Simulation summary

Formula	Symmetry	Case	experiment	Theory	Remark	Result
orthorhombic cesium silver vanadium oxide (Cs2AgVO4)	Cmc2_1	-	-	PET-OMAD-S+D3(BJ) (machine-learned potential)	-	average volume per atom 19.0 Å³ per atom
orthorhombic Ge2SSe	Pmc2_1	-	-	DFT (PBEsol)	-	direction-averaged hole mass mh (harmonic mean) 0.433 m_0
Mg2ZnPd	Fm-3m	(110) surface, 6.9 Å film	-	MACE-MPA-0 (machine-learned potential)	-	surface energy per unit area 0.86 J m-2
α-Al2O3	R-3c	(0001) surface, 8.8 Å film	Al2O3 (R-3c): mean surface energy = 1 J/m² (from equilibrium with liquid nickel, sessile drop)	PW91	doubtful: it includes the strain energy of another functional's geometry	surface energy per unit area 1.60 J m-2
tetragonal intermetallic AlCu	P4/mmm	biaxially strained by +1.5% in the (001) plane	-	DFT (PBEsol)	-	length of lattice vector a 2.860 Å; lattice constant c 3.210 Å
monoclinic Al2Ga6PAs7	Cm	-	-	DFT (r2SCAN)	-	formation enthalpy -0.50 eV per atom
inverse perovskite Ba3PbO	-	-	volume = 32.54 Å³/atom (diffraction)	PBE+D3(BJ)	-	average volume per atom 33.8 Å³ per atom
monoclinic In2S2Se	C2	(100) face, film thickness 14.8 Å	-	PET-OMat-S (machine-learned potential)	-	surface energy per unit area 0.23 J m-2
Si2GeSn	P3m1	(11-20) surface, 8.2 Å film, hydrogen-capped	-	DFT (r2SCAN)	-	calculated minimum direct band gap 2.004 eV
zinc-blende ZnS	F-43m	(110) surface, 7.6 Å film	-	PET-MAD-S 1.6 (machine-learned potential)	-	surface energy per unit area 0.54 J m-2
orthorhombic scandium sulfide (Sc2S3)	Fddd	-	-	DFT (PBEsol)	-	length of lattice vector a 7.327 Å; b-axis length 10.28 Å; lattice constant c 21.84 Å
trigonal NbWS3Te	P3m1	neutral W vacancy (VW), +0.8% biaxial strain in the (0001) plane of the ordered structure, 24-atom supercell	-	rev-vdW-DF2	-	average nearest-neighbor outward relaxation at the defect site -0.011 Å; maximum change in position of a host atom 0.272 Å
tetragonal LiZnPSe4	I-4	-	-	DFT (PBEsol)	-	calculated E_gap 1.56 eV
monoclinic scandium indium nitride (Sc5InN6)	C2/m	-	-	DFT (PBE)	-	length of lattice vector a 14.05 Å; b-axis length 3.223 Å; lattice constant c 6.419 Å; volumetric mass density 4.972 g/cm3; average nearest-neighbor distance ⟨dNN⟩ 2.240 Å; angle β between the conventional lattice vectors a and c 103.2 °
InGa2As2Sb	Imm2	Si substituting for Ga, under -1% of biaxial strain in the (001) plane (on the ordered crystal's own axes), 10% Si	-	DFT (PBEsol)	-	length of lattice vector a 4.149 Å; b-axis length 12.54 Å; lattice constant c 6.022 Å; average distance from the dopant site to its 4 nearest neighbors 2.459 Å; relative change in volume per atom 0.366 %
monoclinic LiNH2O3	P2_1/c	2D form, 1-layer	-	HSE06@PBE	-	ionization potential 7.49 eV